{"compound": "ilmenite-type LiNbO3", "space_group": "R-3", "method": "r2SCAN-L", "calculated largest energy gap near the Fermi level [eV]": 4.161, "calculated gap between the highest occupied and lowest unoccupied levels [eV]": 4.161, "experiment": "LiNbO3 (R3c): optical gap 3.95 eV (taking the gap as indirect, at an unstated temperature, by optical absorption, on a near-stoichiometric single crystal)"}
{"compound": "CsAlH₂", "space_group": "Cmcm, no. 63", "system": "(100) face, t_film = 5.9 Å", "method": "HSE06", "extent of the slab's atomic coordinates along the surface normal [Å]": 4.188, "shortest interatomic distance [Å]": 1.651}
{"compound": "In₃GaAl₄N₈", "space_group": "P3m1, no. 156", "system": "neutral Ga interstitial (Gaᵢ), 48-atom cell, chemical potentials of the pure elements", "method": "r2SCAN+rVV10", "defect formation energy [eV]": 5.44}
{"compound": "VCr₃", "space_group": "Cmcm, no. 63", "system": "(001) face, t_film = 8.1 Å", "method": "optPBE-vdW", "electronic density of states near the Fermi level (within about 0.2 eV) [states/eV per atom]": 0.985}
{"compound": "Ti2PdNiSi4", "space_group": "Pm", "system": "Zr substituting for Ti (7-fold site), 1 in 8", "method": "r²SCAN", "lattice parameter along the a axis [Å]": 5.047, "lattice constant b [Å]": 3.829, "unit-cell parameter c [Å]": 5.721, "average distance from the dopant site to its 7 nearest neighbors [Å]": 2.720, "ΔV/V (per-atom volumes) [%]": 1.379}
{"compound": "TaZn₇", "space_group": "Fm-3m, no. 225", "system": "Zn-site Hg (Hg_Zn) (next to 12 Zn), site fraction 1/28", "method": "LDA", "electronic density of states near the Fermi level (within about 0.4 eV) [states/eV per atom]": 0.357}
{"compound": "V₃Te", "space_group": "Pm-3n, no. 223", "system": "Te-site I (I_Te), site fraction 1/8", "method": "r²SCAN", "substitution energy E_sub [eV]": 2.18}
{"compound": "Ni₃P (trinickel phosphide)", "space_group": "P1, no. 1", "system": "P-site Cl (Cl_P), site fraction 1/8", "method": "r²SCAN", "lattice parameter along the a axis [Å]": 4.346, "lattice constant b [Å]": 6.660, "unit-cell parameter c [Å]": 6.670, "average distance from the dopant site to its 9 nearest neighbors [Å]": 2.410, "ΔV/V (per-atom volumes) [%]": 1.674}
{"compound": "Ti₃Fe₂Pd", "system": "thin (110)-oriented layer, film thickness ~8 Å, plane indexed on the ordered lattice", "method": "PBEsol", "electronic density of states near the Fermi level (within about 0.2 eV) [states/eV per atom]": 0.816}
{"compound": "AgInSe₂ (silver indium diselenide)", "space_group": "R-3m, no. 166", "system": "Ag-site Pb (Pb_Ag), 14.3% Pb substitution", "method": "r²SCAN", "lattice parameter along the a axis [Å]": 3.989, "unit-cell parameter c [Å]": 20.11, "average distance from the dopant site to its 6 nearest neighbors [Å]": 2.967, "ΔV/V (per-atom volumes) [%]": 2.394}
{"compound": "Sn₂SeTe", "space_group": "Pmc2₁, no. 26", "method": "SCAN+rVV10", "calculated bandgap [eV]": 0.51}
{"compound": "MgI₂ (magnesium diiodide)", "space_group": "P3m1, no. 156", "system": "two-dimensional (2D) nanosheet, number of layers: 1", "method": "HSE06+D3", "electron affinity χ [eV]": 2.46}